Simulation summary

Crystal  Space group  Case  Functional  Remark  Calculated E_g [eV]  lab value
TiAu5As  P4/mmm  -  optPBE-vdW  -  0.00  -
La4Ru4AlGa  C2  -  HSE06  -  0.00  -
Cd4ZnSTeSe3  C2  uniaxially strained by +1.6% along [010]  M11  -  6.52  -
Fe2Co2Al  R-3m  -  HSE06  -  0.00  -
Zr2PtS6  P-31m  +2% (0001) biaxial strain, out-of-plane dimension fixed  HSE06+D3  -  2.13  -
Mn8Sn  I4/mmm  under uniaxial strain of +2% in the [001] direction, other dimensions fixed  r2SCAN  -  0.00  -
pilsenite (Bi4Te3)  -  -  TASK  -  0.00  -
Cd2Zn2SeTe3  Pmm2  -  r2SCAN  -  1.12  -
BaSrZrTiO6  F-43m  +1.5% uniaxial strain along [001]  HSE06  -  3.82  -
PbSn2S3  P-3m1  uniaxially strained by -1.5% along [1-100]  HSEsol  -  0.00  -
Pb5CdS3Te3  P3m1  -  PBEsol  -  0.25  -
BaNbS3  Pm-3m  +1.5% biaxial strain parallel to (001)  r2SCAN+SOC  -  0.00  -
TiNiAl4  F222  -  r2SCAN+rVV10  -  0.00  -
Zr2TiSe3Te3  P3m1  -  r2SCAN+rVV10  -  0.00  -
Mn2Co3Al  Cmmm  uniaxially strained by +1% along [001]  PBEsol  -  0.00  -
Ti2PtS6  C2/m  under an applied pressure of 6 GPa  HSE06+D3(BJ)  -  0.33  -
Ca3Zn2CdS3Se3  Cm  -  HSE06  -  2.54  -
Cu4Cl2IBr  I-4  -  HSE06  -  2.34  -
ZrWS3Se  Pm  uniaxially strained by +1.5% along [001]  HSE06  -  0.00  -
PbO2  I41/amd  +2% biaxial strain parallel to (100)  HSEsol  doubtful  0.63  unstrained PbO2 (β, P42/mnm): optical gap 1.7 eV
ordered Pd4Te0.5S0.5  P-4  -  TM  -  0.00  -
ordered HgSe0.5Te0.5  P3m1  using the Cd2SeTe cell parameters  LDA  -  0.00  -
C6N4  P21/c  +1.6% biaxial strain in the (010) plane  PBEsol+D3(BJ)  -  2.10  -
Sn2ZrSe5Te  P3m1  on the lattice of Sn2TiSe5Te  HSE06  -  0.00  -
hexagonal close-packed Pt  -  -  PBEsol  -  0.00  Pt (Fm-3m): band gap 0 eV (a metal, no gap)
PdO2F5  P1  at 1 GPa  LDA  -  0.00  -
HfMoSe4  P-3m1  -  rVV10  -  0.00  -
In4SSeTe4  Cm  using the Sb4SSeTe4 cell parameters  r2SCAN+D3(BJ)  doubtful: the gap is so narrow that the bands may be crossed or inverted  0.03  -
P4Se2S3  C2/c  using the As4Se2S3 cell parameters  HSE06+D3(BJ)  -  1.42  -
Co8BC3  C2/m  ↑↓↑↓ spin stacking of (010) planes  HSE06  -  0.00  -
AgBC4PN3  R3m  uniaxially strained by -1.2% along [11-20]  HSE06  -  5.06  -
Ba2Sr4N3H3  C2/m  +1.5% biaxial strain parallel to (010)  vdW-DF2  -  1.90  -